| formula | symmetry | case | functional | result | measured |
|---|---|---|---|---|---|
| α-trisilicon tetranitride | - | +3% (0001) biaxial strain | DFT-PBE | volume 11.2 Å³/atom | unstrained Si3N4 (P31c): volume 10.49 Å³/atom (diffraction) |
| ordered Cd0.25Mg0.75Te | P-4m2, no. 115 | - | PET-MAD-S 1.6 (machine-learned potential) | volume 34.1 Å³/atom | - |
| ordered Mg0.5Zn0.5SiO3 | Pmc21, no. 26 | - | SevenNet-l3i5+D3(BJ) (machine-learned potential) | bulk modulus 256 GPa | - |
| HgBa2Ca2Pd3O8 | P4/mmm, no. 123 | - | DFT-PBEsol | volume 15.7 Å³/atom | - |
| WTaN2 | P3m1 | - | DFT-PBEsol | density of states within about 0.2 eV of the Fermi level 0.751 states/eV per atom; mean Fermi velocity 2.822 10⁵ m/s | - |
| InGaAsSb | P2221 | - | DFT (r2SCAN) | formation energy -0.28 eV/atom | - |
| Cs2Y2S3O | Pm, no. 6 | - | DFT-PBEsol | formation energy -2.07 eV/atom | - |
| ZrMo5N6 | C2/m, no. 12 | - | PET-OMAD-S (machine-learned potential) | volume 10.1 Å³/atom | - |
| ordered Hf0.5Zr0.5CO4 | I-4m2, no. 119 | external pressure of 3 GPa | DFT-PBEsol | lattice constant a 6.349 Å; lattice constant c 5.429 Å; density 6.401 g/cm³; mean distance to the nearest neighbour 1.519 Å; shortest distance from O to its first shell of neighbours 1.394 Å; longest distance from O to its first shell of neighbours 1.394 Å | - |
| YScAlN3 | P3m1, no. 156 | - | DFT-PBE | lattice constant a 3.209 Å; lattice constant c 7.776 Å; density 4.858 g/cm³; mean distance to the nearest neighbour 2.230 Å | - |
| ZrGeTe | P4/nmm | - | PBE+D3(BJ) | volume 21.1 Å³/atom | volume 21.42 Å³/atom (diffraction) |
| CdCoCl4 | C2/m, no. 12 | +1.2% (100) biaxial strain | rev-vdW-DF2 | calculated band gap 0.38 eV | - |